DFT results

When perovskite terbium scandate is calculated with rVV10 (remark: 4f levels left out), the computed minimum direct band gap is 4.39 eV. As measured, TbScO3 (Pnma) has an optical gap of 5.61 eV (extrapolated as a direct edge, at an unstated temperature, by spectroscopic ellipsometry, on a film).
We ran rev-vdW-DF2 on rock-salt strontium monoxide in Fm-3m, cubic and found that its V/N is 17.1 Å^3/atom. Experimentally, SrO (Fm-3m) has a volume of 17.18 Å³/atom (diffraction).
When hcp Sc in P63/mmc is calculated with optB88-vdW, the c33 is 104 GPa, the c44 is 30.9 GPa and the c66 is 32.6 GPa. In experiments on it, the C33 is 107 GPa (hcp, 300 K), the C44 is 27.2 GPa (α, close-packed hexagonal, single crystal, 300 K) and the C66 is 29.8 GPa (hcp, 300 K).
We ran HSEsol on A15 Zr3Au in Pm-3n and found that its heat of formation is -0.37 eV per atom.
We ran RPBE on Tm2CdS4 thiospinel (remark: 4f levels left out) and found that its computed energy gap is 1.29 eV. Experiment gives it an optical gap of 2.4 eV (spinel, approximate, optical absorption).
We ran vdW-DF3-opt2 on α-sodium iridate and found that its spin moment per Ir atom is 0.45 μ_B. Experiment gives it an ordered moment of 0.22 μB (single crystal, for Ir, single-crystal neutron diffraction).
When rutile-type iridium(IV) oxide is calculated with vdW-DF2, the unit cell dimension a is 4.626 angstrom and the c-axis length is 3.255 angstrom. In the lab, IrO2 (P42/mnm) shows a = 4.5, c = 3.15 Å (C4 (rutile) type).
We ran HSE06 on GaV4S8 in F-43m, cubic and found that its heat of formation is -1.21 eV per atom.
We ran revPBE+D3 on K2PdSe10 in Pbam, orthorhombic and found that its unit cell dimension a is 8.097 angstrom, its cell length b is 16.157 angstrom and its c-axis length is 10.900 angstrom.
When tetragonal LaOCl in P4/nmm is calculated with optB88-vdW, the computed minimum direct band gap is 3.99 eV.
When CeRh3 in Pm-3m, cubic is calculated with PBEsol, the V/N is 16.0 Å^3/atom. In experiments on it, the volume is 16.28 Å³/atom (diffraction).
We ran HSE06+D3 on gillespite I (BaFeSi4O10) (remark: D3 may have made this false; in its own antiferromagnetic order) and found that its net magnetic moment μ is 0.00 μB/atom.
When K2Mn(SO4)2·2H2O in P-1 is calculated with vdW-DF2, the heat of formation is -1.50 eV per atom. Measurements on K2Mn(SO4)2(H2O)2 (phase not stated) find a formation enthalpy of -743.7 kcal/mol (298 K).
We ran revPBE on pyrite-type rhodium diselenide and found that its unit cell dimension a is 6.116 angstrom. When it is measured, a = 6.002 Å (pyrite, 66.7 at.% Se, X-ray powder diffraction).
We ran r2SCAN0 on LaRhO3 in Pnma and found that its V/N is 12.3 Å^3/atom. In the lab, it shows a volume of 12.43 Å³/atom (294 K, diffraction).
When aluminium arsenide (AlAs) is calculated with PET-OMAD, harmonic, on a structure that the potential relaxed and DFT didn't (remark: without LO-TO splitting), the highest Γ-point phonon frequency is 350 cm⁻¹. In the lab, it shows a highest zone-centre phonon of 363 cm⁻¹ (zinc blende, Raman).